First-principles data

Q: What does DFT (r2SCAN) give for tetragonal BaCaScGaSnO<sub>3</sub> (No. 129)?
A: The ΔE<sub>f</sub> is -2.43 eV/atom.

Q: What does DFT (r2SCAN) give for orthorhombic ordered CoGe<sub>0.3</sub>Si<sub>0.7</sub> (No. 26)?
A: The ΔE<sub>f</sub> is -0.32 eV/atom.

As measured, Cs2NaLuCl6 (Fm-3m) has a formation enthalpy of -2390 kJ/mol, or -2.48 eV/atom (ideal cryolite (elpasolite), cubic, single crystal, 298 K, solution calorimetry with thermochemical cycle).
Q: What does r2SCAN+rVV10 give for elpasolite Cs<sub>2</sub>NaLuCl<sub>6</sub>?
A: The ΔE<sub>f</sub> is -2.52 eV/atom.

In the lab, BiTeI (P3m1) shows a formation enthalpy of -82.58 kJ/mol (298 K, EMF data of Aliev and Babanly 2008).
Q: What does rev-vdW-DF2 give for trigonal bismuth telluroiodide (No. 156)?
A: The ΔE<sub>f</sub> is -0.35 eV/atom.

Q: What does r2SCAN+U give for delafossite platinum cobaltate?
A: The ΔE<sub>f</sub> is -1.01 eV/atom.

Task: estimate the hybrid DFT (HSE06) result for Li6TeS2 (P3112).
Answer: ΔE<sub>f</sub> -1.33 eV/atom

Q: What does r2SCAN+rVV10 give for trigonal PaS<sub>2</sub> (No. 164)?
A: The ΔE<sub>f</sub> is -1.77 eV/atom.

Q: What does HSE06+D3 give for trigonal YIrW<sub>3</sub>Se<sub>12</sub> (No. 149)?
A: The ΔE<sub>f</sub> is -0.32 eV/atom.

Q: What does r2SCAN+rVV10 give for tetragonal CaMgSe<sub>2</sub> (No. 123)?
A: The ΔE<sub>f</sub> is -1.84 eV/atom.

Q: What does DFT (r2SCAN) give for rhombohedral Ac<sub>6</sub>MoO<sub>12</sub> (No. 148)?
A: The ΔE<sub>f</sub> is -3.36 eV/atom.

Task: estimate the DFT (r2SCAN) result for LaYCu6Ga4Rh4O24 (P2/m).
Answer: ΔE<sub>f</sub> -1.52 eV/atom

Q: What does r2SCAN+rVV10 give for orthorhombic CsRbBa<sub>3</sub>RhTa<sub>3</sub>O<sub>13</sub> (No. 63)?
A: The ΔE<sub>f</sub> is -2.93 eV/atom.

Task: estimate the r2SCAN+U+rVV10 result for VBO4 (I-4).
Answer: ΔE<sub>f</sub> -2.38 eV/atom

Q: What does DFT (r2SCAN) give for triclinic Li<sub>4</sub>Mg<sub>24</sub>Zn<sub>8</sub>Hf<sub>3</sub>O<sub>40</sub> (No. 1)?
A: The ΔE<sub>f</sub> is -2.64 eV/atom.

Task: estimate the DFT (PBEsol) result for tetragonal ZrTiSi (No. 139).
Answer: ΔE<sub>f</sub> -0.83 eV/atom

Measurements on ZnWO4 (monoclinic, P2/c) find a formation enthalpy of -1230.9 kJ/mol (298 K).
Task: estimate the r2SCAN+U result for orthorhombic zinc tungstate (No. 63).
Answer: ΔE<sub>f</sub> -2.01 eV/atom

Q: What does LAK give for A15 Zr<sub>3</sub>Au (No. 223)?
A: The ΔE<sub>f</sub> is -0.30 eV/atom.

Q: What does DFT (r2SCAN) give for Mg2Co5SiB2 (P4/mbm)?
A: The ΔE<sub>f</sub> is -0.28 eV/atom.

Task: estimate the r2SCAN+U+rVV10 result for Cu9O10 (P-1).
Answer: ΔE<sub>f</sub> -0.72 eV/atom

Q: What does r2SCAN+rVV10 give for rhombohedral CsDySeS (No. 160)?
A: The ΔE<sub>f</sub> is -2.10 eV/atom.

Q: What does DFT (r2SCAN) give for NaCo₄Al₂Te₂ (P4/mmm)?
A: The ΔE<sub>f</sub> is -0.27 eV/atom.

Q: What does DFT (r2SCAN) give for La8Ni26Br3 (P2/m)?
A: The ΔE<sub>f</sub> is -0.42 eV/atom.

Task: estimate the DFT (r2SCAN) result for monoclinic AlPaBr<sub>6</sub>Cl<sub>2</sub> (No. 6).
Answer: ΔE<sub>f</sub> -1.57 eV/atom

Q: What does DFT (r2SCAN) give for TaAsO4 (Cc)?
A: The ΔE<sub>f</sub> is -2.30 eV/atom.

Q: What does DFT (r2SCAN) give for cubic Mg<sub>6</sub>Ni<sub>16</sub>As<sub>7</sub> (No. 225)?
A: The ΔE<sub>f</sub> is -0.34 eV/atom.

Task: estimate the DFT (r2SCAN) result for orthorhombic La<sub>2</sub>SiC (No. 63).
Answer: ΔE<sub>f</sub> -0.36 eV/atom

Q: What does r2SCAN+rVV10 give for monoclinic LiHg<sub>30</sub>CmSe<sub>8</sub>S<sub>24</sub> (No. 8)?
A: The ΔE<sub>f</sub> is -0.30 eV/atom.

Q: What does r2SCAN+rVV10 give for orthorhombic BaCdSiSe<sub>4</sub> (No. 40)?
A: The ΔE<sub>f</sub> is -1.19 eV/atom.

Q: What does DFT (r2SCAN) give for tetragonal TaMo<sub>7</sub>Ge<sub>8</sub>Si<sub>8</sub> (No. 99)?
A: The ΔE<sub>f</sub> is -0.31 eV/atom.

Task: estimate the r2SCAN+rVV10 result for Cs2TeSe4 (C2).
Answer: ΔE<sub>f</sub> -0.66 eV/atom

Task: estimate the DFT (r2SCAN) result for rhombohedral Gd<sub>12</sub>Al<sub>16</sub>Hf<sub>3</sub>O<sub>48</sub> (No. 148).
Answer: ΔE<sub>f</sub> -3.53 eV/atom

Q: What does HSEsol give for orthorhombic Au<sub>7</sub>In<sub>8</sub>Se<sub>16</sub>I (No. 25)?
A: The ΔE<sub>f</sub> is -0.41 eV/atom.